gold (Au) [Fm-3m, no. 225], at 1.5 GPa by PET-OMAD-S (machine-learned potential) -> isotropic shear modulus μ (Hill approximation) 19.21 GPa, Hill Young's modulus EH 55.53 GPa, elastic constant C11 185.2 GPa, elastic constant C12 159.7 GPa, elastic constant C44 25.24 GPa, polycrystalline Poisson's ratio ν (Hill average) 0.445; vs lab value: Au (Fm-3m) at ambient pressure: shear modulus 27 GPa (approximate value), C12 163.8 GPa (single crystal), Poisson's ratio 0.44 (polycrystal, 295 K); Au (cubic, Fm-3m) at ambient pressure: C44 42.4 GPa (single crystal, 298 K, adiabatic); Au (fcc, Fm-3m) at ambient pressure: Young's modulus 80 GPa (293 K), C11 186 GPa (single crystal, 298 K)
TaTiSi₂ [R-3m, no. 166] by PBEsol -> ΘD (elastic) 339.7 K
rutile-type silicon(IV) oxide by PBEsol -> elastic constant C44 241.2 GPa, polycrystalline Poisson's ratio ν (Hill average) 0.210, vL (polycrystal) 11.67 km s⁻¹, polycrystalline transverse sound velocity 7.074 km s⁻¹, ΘD (elastic) 1170 K; vs lab value: C44 252 GPa (stishovite (rutile structure), 298 K), Poisson's ratio 0.217 (single crystal, Hill average of measured single-crystal constants), longitudinal speed of sound 11.771 km/s (stishovite, single crystal, 298 K, Hill average from single-crystal constants, Brillouin scattering), transverse speed of sound 7.405 km/s (stishovite, single crystal, 298 K, Hill average from single-crystal constants, Brillouin scattering), Debye temperature 1217 K (stishovite, from elastic constants, from room-temperature mean sound velocity)
rock-salt ZrN [Fm-3m], -1% biaxial strain in the (001) plane by r2SCAN -> N(E) within ~0.2 eV of EF 0.319 states/eV per atom, mean Fermi velocity ⟨vF⟩ 10.51 10⁵ m/s, intraband plasma frequency ωp (isotropic average) 9.035 eV, ab-plane unscreened plasma frequency 9.085 eV, ωp ∥ c 8.933 eV, bulk resistivity × MFP, directional mean 6.587 10⁻¹⁶ Ω m²; vs lab value: ZrN (Fm-3m): plasma energy 8.08 eV (film, Drude-Lorentz fit to a published dielectric function), plasma energy 8.07 eV (at room temperature, by spectroscopic ellipsometry, on an epitaxial film)
caesium chloride (CsCl) [P6₃/mmc, no. 194] by PBE+D3 -> formation energy from the elements -2.09 eV atom⁻¹; vs lab value: CsCl (Pm-3m): formation enthalpy -442.8 kJ/mol (298 K)
Cu₆AuPt [Fm-3m, no. 225] by PET-OMAD-S (machine-learned potential) -> isotropic shear modulus μ (Hill approximation) 57.11 GPa, Hill Young's modulus EH 154.2 GPa, maximum zone-centre phonon frequency ω_max of the modelled cell 242.4 1/cm, AuCu₃–PtCu₃ mixing energy (Pm-3m endmembers as reference) -9.939 meV atom⁻¹, polycrystalline Poisson's ratio ν (Hill average) 0.350, vL (polycrystal) 4.399 km s⁻¹
rock-salt NaCl [Fm-3m], at 4 GPa by PBEsol -> cell volume per atom 19.5 A^3/atom; vs lab value: NaCl (Fm-3m) at ambient pressure: volume 22.42 Å³/atom (295 K, diffraction)
zinc blende ZnS [F-43m, no. 216], at 1.5 GPa by HSE06@PBE -> calculated min. direct gap 3.495 eV; vs lab value: ZnS (β, F-43m) at ambient pressure: band gap 3.6 eV (0 K)
NiHfGe [F-43m, no. 216], (001) biaxial strain, ε = -2.4% by PBE -> me* 0.67 m₀
MgGeN2 [R3m], +1.5% biaxial strain in the (0001) plane by PBEsol -> B0 125 GPa
In₄As₃Sb [I-42m, no. 121] by GFN1-xTB (tight binding) -> cell volume per atom 29.7 A^3/atom
Mg₂SiGeO₆ [R3, no. 146] by LDA -> cell volume per atom 9.0 A^3/atom
cubic dicalcium silicide by PET-OMAD-S (machine-learned potential) -> cell volume per atom 29.6 A^3/atom
Ga₂Hf [P6/mmm, no. 191] by PW91 -> N(E) within ~0.2 eV of EF 0.370 states/eV per atom, mean Fermi velocity ⟨vF⟩ 6.622 10⁵ m/s
wurtzite beryllium monosulfide [P6₃mc, no. 186] by LDA (VWN) -> me* 0.41 m₀
cristobalite-like GeSe2 [I-42d] by PBEsol -> me* 0.55 m₀